We ran MACE-MPA-0+D3(BJ) (machine-learned potential) on a substitutional Bi impurity at the Ga site in corundum-type gallia (1 out of 16) and found that its energy of substitution is 3.20 eV.
When hexagonal In₃CoSc₃Ge₂ (101̄0) in P6̄2m (18.2 Å slab) is calculated with r²SCAN, the γ_surf is 0.98 J m⁻².
When a substitutional Bi impurity at the S site in beta-mercury(II) sulfide in F4̄3m (1 out of 16) is calculated with LDA (remark: doubtful: it includes the strain energy of another functional's geometry), the energy of substitution is 1.81 eV.
When orthorhombic AlGaS₃ in Cmc2₁ is calculated with LDA, the computed minimum direct energy gap is 2.527 eV.
We ran r²SCAN on triclinic MgGaZn₂ in P1̄ and found that its average DOS within approximately ±0.4 eV of the Fermi level is 0.301 states/eV per atom.
When a substitutional Si impurity at the B site (site 4 of 5) in monoclinic In₂B₅N₇ in Cm (1 out of 15) is calculated with HSE06, the computed maximum gap around the Fermi energy is 0.396 eV, the computed energy gap between occupied and unoccupied states is 0.396 eV and the largest single-site spin moment (m_max) is 0.295 μB.
Measurements on AlGa2N3 (alloy, P63mc) find a band gap of 4.09 eV (film, photoluminescence peak). We ran r²SCAN on a neutral Ga vacancy (site 3 of 3) in tetragonal AlGa₂N₃ in P4̄m2 (simulation box of 48 atoms) and found that its computed maximum gap around the Fermi energy is 1.008 eV and its computed energy gap between occupied and unoccupied states is 0.000 eV.
When monoclinic Sn₄SO₂Se₃Te₂ in Pm is calculated with rev-vdW-DF2, the heat of formation is -0.50 eV atom⁻¹.
When trigonal GaZnNi₄Hf₂ (101̄0) in P3̄m1 (10.5 Å slab) is calculated with PBEsol, the computed band gap is 0.00 eV.
We ran r²SCAN on the (100) surface of AgZn2GaO4 in I-42m (4.8 Å film) and found that its conduction band minimum below the vacuum level is 5.41 eV.
When As2PTe3 in Cm is calculated with r²SCAN+D3(BJ), the mean atomic volume is 26.1 Å^3/atom.
When tetragonal Pd₃Ti₅ (110) in P4/mmm (8.2 Å slab) is calculated with HSE06, the work function is 4.04 eV.